At the QSGW level, CsSbSe2 [P21/c] (on the r2SCAN+rVV10 structure) shows a calculated band gap of 2.75 eV.
According to HISS, B1 lithium chloride (structure relaxed at the r²SCAN level) has a calculated band gap of 8.53 eV. When it is measured, the band gap is 9.5 eV (NaCl structure, approximate value).
At the HSE06, corrected for spin-orbit coupling level, α-CoI2 [P-3m1] shows a calculated band gap of 2.68 eV.
According to HSEsol, trigonal Mn2ZnAs2 [P-3m1, no. 164] has a calculated band gap of 1.09 eV.
According to LAK, β-K3AlF6 [I4/m] has a calculated band gap of 7.47 eV.
At the r2SCAN+DMFT at 600 K with a fixed double counting, paramagnetic level, skutterudite cobalt triarsenide (structure relaxed at the r²SCAN level) shows a calculated band gap of 0.00 eV. As measured, it has a band gap of 0.18 eV (skutterudite, polycrystal, hot-pressed, resistivity).
At the vdW-DF2 level, monoclinic Sr2CaWO6 [P21/c, no. 14] shows a calculated band gap of 3.01 eV. When it is measured, the band gap is 3.6 eV (powder, diffuse reflectance).
At the HSE06 with spin-orbit coupling level, orthorhombic osmium diantimonide [Pnnm, no. 58] (structure relaxed at the r²SCAN level) shows a calculated band gap of 0.92 eV. As measured, OsSb2 (Pnnm) has a band gap of 0.2 eV.
At the revPBE+D3 level, orthorhombic calcium magnesium silicide [Pnma, no. 62] shows a calculated band gap of 0.00 eV. Experimentally, it has a band gap of 0.26 eV (photoemission).
At the PBEsol+DMFT at 600 K, paramagnetic level, orthorhombic Sr4V2O4(Se2O5)(SeO3)4 [Fdd2, no. 43] (structure relaxed at the r²SCAN level) shows a calculated band gap of 2.90 eV. In experiments on it, the band gap is 2.66 eV (powder, UV-vis diffuse reflectance).
According to LAK, orthorhombic zinc germanium dinitride [Pna21, no. 33] has a calculated band gap of 2.38 eV. As measured, ZnGeN2 (Pna21) has a band gap of 3.4 eV (vapor-liquid-solid grown, photoluminescence).
According to G₀W₀@HSE06, orthorhombic barium dibromide [Pnma, no. 62] (lattice parameters and atomic positions from r2SCAN+rVV10) has a calculated band gap of 7.00 eV.
At the G₀W₀@r2SCAN, plus r2SCAN's shift by spin-orbit coupling level, beta-strontium carbodiimide (structure relaxed at the r²SCAN level) shows a calculated band gap of 5.50 eV.
At the LC-ωPBE level, rock salt manganous oxide [Fm-3m, no. 225] (r2SCAN+U relaxed structure) shows a calculated band gap of 8.23 eV. In experiments on it, the band gap is 3.6 eV (manganosite).
At the r2SCAN+rVV10, corrected for spin-orbit coupling level, monoclinic K3Ta2AsSe11 [Cc, no. 9] shows a calculated band gap of 1.41 eV.
According to r2SCANh, Dy2S3 [Pnma] (remark: 4f levels left out) has a calculated band gap of 1.55 eV. Experimentally, Dy2S3 (Pnma) has a band gap of 1.77 eV (orthorhombic).